BaSrF4 (R-3m), (11-20) surface, 4.3 Å film
functional: DFT-PBE
⟨d_NN⟩: 2.455 Å
extent of the slab's atomic coordinates along the surface normal: 2.325 Å
shortest interatomic distance d_min: 2.412 Å

GaSe (P-6m2), sheet, 3 layers
functional: PBE+D3(BJ)
energy of cleavage: 0.30 J/m2

TiCr3Fe4S8 (P-3m1)
functional: DFT-PBE
remark: not the ground state; doubtful
density of states within about 0.4 eV of the Fermi energy: 0.721 states/eV per atom
maximum site-projected spin moment: 2.851 μ_B

(111) face-centered cubic Ru surface, 6.6 Å film
functional: PET-MAD-S 1.6 (machine-learned potential)
surface energy σ: 2.41 J/m2

SnSiS2Se2 (Pm), sheet, 1 layer
functional: DFT-HSE06
theoretical E_gap: 0.87 eV

ZnMg3CdO5 (#8)
functional: DFT-PBE
density: 4.207 g cm⁻³
⟨d_NN⟩: 2.011 Å
a-axis lattice constant: 11.04 Å
unit-cell edge length b: 3.324 Å
c-axis length: 8.176 Å
interaxial angle β in the conventional cell: 119.5 degrees

TaZr2HfS8 (#156)
functional: PBE+D3(BJ)
density of states within about 0.4 eV of the Fermi energy: 0.209 states/eV per atom
alloy formation enthalpy from the P-3m1 parent compounds HfZrS4 and ZrTaS4: 7.906 meV atom⁻¹

BiSbCl8 (Immm)
functional: DFT (LDA)
remark: doubtful: the cells may differ in a second way, such as a distortion that only some of them made, so their differences needn't come from the stated change
average volume per atom: 25.6 Å³/atom

TiS2, In-for-Ti substitution in a sheet, 1 in 12
functional: MACE-MPA-0 (machine-learned potential)
substitution energy: 3.64 eV

(001) Rh surface (#225), 17.2 Å film
functional: DFT (LDA)
remark: doubtful: it includes the strain energy of another functional's geometry
surface energy σ: 3.01 J/m2

PtSn2S2Se4 (#8)
functional: DFT-PBE
remark: doubtful: it includes the strain energy of another functional's geometry
formation energy: -0.33 eV atom⁻¹

(11-20) SrBaPI surface (#160), 4.6 Å film
functional: HSE06@PBE
conduction band minimum below the vacuum level: 1.69 eV

Fe3CoB4 (Amm2), neutral C interstitial, 24-atom cell, from the pure elements
functional: RPBE
remark: doubtful: it includes the strain energy of another functional's geometry
formation energy: 3.66 eV

Si3Ge2Sn (#8)
functional: PET-OMat-S (machine-learned potential)
average volume per atom: 23.8 Å³/atom

Si7Ge (P-43m), As substituting for Ge, 1 in 4
functional: DFT-r2SCAN
substitution energy: 0.43 eV

ZnNiMn2 (#123)
functional: DFT-PBEsol
bulk modulus B_0: 137 GPa

YAuPb (F-43m), (110) surface, 11.9 Å film
functional: revPBE
remark: doubtful: it includes the strain energy of another functional's geometry
surface energy σ: 0.85 J/m2

ordered W0.5Mo0.5Se2 (#51), sheet, 1 layer
functional: HSE06@PBE
theoretical direct gap E_g,dir: 2.061 eV
lab value: bulk W0.5Mo0.5Se2 (alloy, P63/mmc): smallest direct gap = 1.56 eV (optical absorption at room temperature)

SnSi2Ge3 (P3m1), neutral Ge interstitial, 24-atom cell
functional: DFT-PBE
largest displacement magnitude among host-lattice atoms: 1.794 Å

Al2LaGe2 (#164), Lu-for-La substitution, 1 in 6
functional: DFT-PBE
a-axis lattice constant: 4.322 Å
c-axis length: 6.928 Å
average bond length at the dopant site (6 nearest neighbors): 3.027 Å
relative change in volume per atom: -1.637 %

(11-20) wurtzite AlP surface (#186), 11.6 Å film
functional: PBE+D3
theoretical direct gap E_g,dir: 1.868 eV
lab value: bulk AlP (zincblende, F-43m): smallest direct gap = 3.62 eV (298 K)

greenockite (CdS), (10-10) face, 7.3 Å film
functional: PBE+D3
ionization potential: 5.96 eV
lab value: CdS (P63mc): ionisation energy = 7.26 eV (photoemission)

Ge3Si3N8 (P-6), Sb substituting for Ge, 16.7% Sb
functional: DFT-PBE
remark: doubtful
total spin moment per cell: 0.333 μ_B
maximum site-projected spin moment: 0.064 μ_B

InGaSe2 (P3m1), sheet, 2 layers
functional: DFT (LDA)
ionization potential: 5.81 eV